crystal; space group; method; volume [Å³ per atom]; experiment
La1 Mg1 Rh1 Si2; F222, orthorhombic; r2SCAN+SOC; 19; -
Lu2O3; R-3c; MACE-MPA-0 (machine-learned potential); 14; Lu2O3 (I213): volume 13.94 Å³/atom (diffraction)
TiMo11; Cmmm; DFT-PBEsol; 15; -
Se3 Sn2; R-3m, rhombohedral; rVV10; 27; -
Ba1 S1; F-43m, cubic; AM05; 43; Ba1 S1 (Fm-3m): volume 32.58 Å³/atom (diffraction)
Bi1 Ge2 Nb1 O6; P1, triclinic; rev-vdW-DF2; 16; -
Mo3 Nb1 V1; Cmcm, orthorhombic; PET-OMAD-S (machine-learned potential); 15; -
Ta2WMn; Pmma; DFT-HSE06; 16; -